Calculated properties

r²SCAN+rVV10 predicts that SrZn2Sb2 (P-3m1) has a computed band gap of 0.0 eV. In the lab, it shows a band gap of 0.27 eV (polycrystal, thermal gap from the Seebeck maximum).
r²SCAN gives ErGa4Ni (No. 63) (remark: 4f levels left out) a computed band gap of 0.0 eV.
HSE06 predicts that C24H38N6O4P2PdS4 (No. 2) has a computed band gap of 3.2 eV.
HSE06 gives Au3K2RbSb2 (No. 166) a computed band gap of 1.4 eV.
HSE06 gives CrGaSe8Ti3 (No. 160) a computed band gap of 1.0 eV.
HSE06 gives As2CeCs2O8 (No. 141) a computed band gap of 3.0 eV.
r²SCAN gives Y4MgGa12 (Im-3m) a computed band gap of 0.0 eV.
r²SCAN gives BaFeMoP2 (No. 119) a computed band gap of 0.0 eV.
r²SCAN gives GePd2Pt (No. 69) a computed band gap of 0.0 eV.
HSE06 predicts that ScTbTe4Tl2 (No. 10) (remark: 4f levels left out) has a computed band gap of 0.6 eV.
GW (G₀W₀@r²SCAN) gives half-Heusler CoSnTa a computed band gap of 1.2 eV.
HSE06 gives ordered Ta0.5Nb0.5Te2 (No. 187) a computed band gap of 0.0 eV.
r²SCAN predicts that CuNi15V4 (No. 123) has a computed band gap of 0.0 eV.
r²SCAN gives Co2CuMnN (No. 123) a computed band gap of 0.0 eV.
HSE06 gives CrLi2S4Zr (No. 10) a computed band gap of 0.0 eV.
HSE06 gives Ga2ZrF6 (C2/m) a computed band gap of 2.7 eV.